Calculated properties

1. Ge₂Ga₂O₅ (P-3m1, No. 164): rev-vdW-DF2 (remark: without LO-TO splitting) highest phonon wavenumber at q = 0 (without LO–TO splitting) 494 1/cm
2. SnGe (P6₃mc, No. 186): GFN1-xTB (tight binding) (remark: without LO-TO splitting) highest phonon wavenumber at q = 0 (without LO–TO splitting) 237 1/cm
3. SnGe₂Si₃N₈ (Pm, No. 6), under 10 GPa: r2SCAN (remark: without LO-TO splitting) highest phonon wavenumber at q = 0 (without LO–TO splitting) 1057 1/cm
4. InGaPAs (R3m, No. 160), +1.2% (0001) biaxial strain: GFN1-xTB (tight binding) (remark: without LO-TO splitting) highest phonon wavenumber at q = 0 (without LO–TO splitting) 316 1/cm
5. LiLaIn₆ (P4/mmm, No. 123), +3% strain along the [110] axis, no transverse cell relaxation: PBEsol (remark: doubtful: the k-mesh, or the interpolation on it, may be too coarse; without LO-TO splitting) highest phonon wavenumber at q = 0 (without LO–TO splitting) 216 1/cm
6. SnSi3 (P-4m2): vdW-DF2 (remark: without LO-TO splitting) highest phonon wavenumber at q = 0 (without LO–TO splitting) 423 1/cm
7. Cd2AsBr (P3m1): PET-OMat-S+D3(BJ) (machine-learned potential) (remark: without LO-TO splitting) highest phonon wavenumber at q = 0 (without LO–TO splitting) 212 1/cm
8. hexagonal CsMgCl3 (P63/mmc), -1.5% biaxial strain in the (0001) plane: LDA (remark: without LO-TO splitting) highest phonon wavenumber at q = 0 (without LO–TO splitting) 423 1/cm
9. w-BN, +1% uniaxial strain parallel to [0001]: PBEsol (remark: without LO-TO splitting) highest phonon wavenumber at q = 0 (without LO–TO splitting) 1109 1/cm; vs lab value: unstrained BN (hexagonal, AA' stacking, P63/mmc): highest zone-centre phonon = 1366 cm⁻¹ (Raman spectroscopy)
10. rock-salt VN (Fm-3m): GFN1-xTB (tight binding) (remark: without LO-TO splitting) highest phonon wavenumber at q = 0 (without LO–TO splitting) 350 1/cm
11. ZrSi (Cmmm, No. 65), constrained to the TiSi lattice: PBEsol (remark: without LO-TO splitting) highest phonon wavenumber at q = 0 (without LO–TO splitting) 445 1/cm
12. 4H diamond (C) (P63/mmc), -0.8% uniaxial strain along [0001]: PBEsol (remark: without LO-TO splitting) highest phonon wavenumber at q = 0 (without LO–TO splitting) 1336 1/cm; vs lab value: unstrained C (diamond, Fd-3m): highest zone-centre phonon = 1332 cm⁻¹ (single crystal, T2g, Raman)